1. Ag8Hg3PdGe4Te8S8 (C2): r2SCAN+rVV10 magnetic moment 0.00 μB per atom
2. MnPd₅Si (P4/mmm): r2SCAN+rVV10 volume 14.8 Å³ per atom
3. La₂₃CoAl₇₂ (P6̄m2), spin-restricted: r2SCAN meta-GGA formation energy -0.42 eV per atom
4. Na2Rh12Ge7 (P-6): r2SCAN meta-GGA magnetic moment 0.00 μB per atom
5. Mn₃WO₆ (R3̄): r2SCAN+rVV10 largest atomic moment 4.02 μB, magnetisation 0.00 T, lead of parallel spins over the best other order -37 meV per magnetic atom; vs measured: Mn3WO6 (Ni3TeO6-type, R3): ordered moment = 4.2 μB (for Mn, 5 K, neutron powder diffraction)
6. MgC₂ (P4₂/mnm): HSE06 hybrid DFT calculated band gap 3.73 eV
7. Co12Si18C (P31m), no spin: r2SCAN meta-GGA density 5.37 g/cm³, cohesive energy 5.00 eV/atom, states at Fermi level 0.469 per eV per atom
8. FeMoO₄Cl (P4/nmm): r2SCAN+U+rVV10 formation energy -1.67 eV per atom